Calculated properties

Within PBE0, CaSiN2 [Pbca] is found to have a calculated minimum direct energy gap of 5.50 eV. In the lab, it shows an optical gap of 4.5 eV (at an unstated temperature, by diffuse reflectance).
Within G0W0 from r2SCAN, rock-salt CsF [Fm3̄m] (on the r2SCAN structure) is found to have a calculated minimum direct energy gap of 9.45 eV.
BaHgSe₂ [Pmc2₁] (on the r2SCAN+rVV10 structure) was studied in DD-RSH-CAM with spin-orbit coupling, where its calculated minimum direct energy gap equals 1.87 eV. In the lab, it shows a band gap of 1.56 eV (optical diffuse reflectance spectroscopy).
YCd4O(BO3)3 [Cm] was studied in HSE06 hybrid DFT, where its calculated minimum direct energy gap equals 3.89 eV.
Within HSE06 hybrid DFT, α-GeSe [Pnma] is found to have a calculated minimum direct energy gap of 1.40 eV. In experiments on it, the smallest direct gap is 1.15 eV (single crystal, room-temperature absorption).
Within PBE0, lawrencite (FeCl₂) is found to have a calculated minimum direct energy gap of 4.41 eV.
rock-salt NaF [Fm3̄m] was studied in PBE0, where its calculated minimum direct energy gap equals 9.24 eV. In experiments on it, the band gap is 11.6 eV (NaCl structure).
calcite-type GaBO₃ (on the r2SCAN structure) was studied in r2SCANh, where its calculated minimum direct energy gap equals 6.02 eV.
Within HSEsol, Ba₆SbB₃S₁₂ [P2₁/c] is found to have a calculated minimum direct energy gap of 3.27 eV.
Within DFT (PBEsol), BaIn₂O₄ [P2₁/c] is found to have a calculated minimum direct energy gap of 1.36 eV. In the lab, it shows a band gap of 2.8 eV (monoclinic, powder, diffuse reflectance).
Within G0W0 from r2SCAN, plus r2SCAN's shift by spin-orbit coupling, K₂ZnSn₂Se₆ [P4/ncc] (on the r2SCAN+rVV10 structure) is found to have a calculated minimum direct energy gap of 3.02 eV.
LiCa3OsO6 [R-3c] was studied in PBE0, where its calculated minimum direct energy gap equals 3.50 eV.